DFT results

formula; symmetry; case; theory; result; expt.
Cu2Ga3Hf3Ni; P-62m, #189; -; DFT (r2SCAN); E_form -0.53 eV per atom; -
antipovite (Cu5O10P2); -; -; DFT (r2SCAN); atomic volume 11.4 Å3/atom; volume = 11.35 Å³/atom (diffraction)
Cs12Cu11O12; C2; -; DFT (r2SCAN); "volumetric mass density 4.56 g/cm^3; energy relative to the most stable decomposition products 26 meV per atom; cohesive energy 3.49 eV per atom"; -
Ag2HgS4Sn; I-4, #82; -; DFT (r2SCAN); optical dielectric constant calculated with r2SCAN 8.42; -
Mn2FeO6; P1; -; r2SCAN+U; atomic volume 9.9 Å3/atom; -
Br3RbSn; Pnma, #62; -; DFT (r2SCAN); E_form -1.32 eV per atom; -
Ra4Cu3TeO12; C2/m; -; DFT (r2SCAN); atomic volume 14.2 Å3/atom; -
Cs3F7Mn; P4/mbm, #127; -; DFT (r2SCAN); "volumetric mass density 4.50 g/cm^3; energy relative to the most stable decomposition products -5 meV per atom; cohesive energy 4.04 eV per atom"; -
K2TaTe4Tl; I-42m, #121; temperature: 300, carriers: holes, doping: 19; AMSET in r2SCAN with spin-orbit coupling; S (AMSET, p = 10¹⁹ cm⁻³, T = 300 K) 330 μV K⁻¹; -
Ag4O4TlV; F-43m, #216; -; r2SCAN+rVV10; "volumetric mass density 7.67 g/cm^3; cohesive energy 4.20 eV per atom"; -
Al2Fe9Ti7; P-31m, #162; -; DFT (r2SCAN); atomic volume 12.3 Å3/atom; -
Ca2ZnWO6; P21/c; -; hybrid DFT (HSE06); calculated E_gap 4.70 eV; -
Fe2O3; C2; -; r2SCAN+U; volumetric mass density 4.99 g/cm^3; Fe2O3 (hematite, R-3c): density = 5.2 g/cm³ (298 K)
S4SnTi5; R-3m, #166; -; DFT-PBE; atomic volume 16.0 Å3/atom; -
ClIrTh; P4/nmm, #129; -; r2SCAN+rVV10; atomic volume 23.0 Å3/atom; -
Mg4Mn2O8Ti; I4/mmm, #139; -; hybrid DFT (HSE06); "maximum local magnetic moment 4.17 μ_B; saturation magnetic polarisation J_s 0.00 T; ferromagnetic stabilization energy relative to the lowest competing magnetic order -69 meV per magnetic atom"; -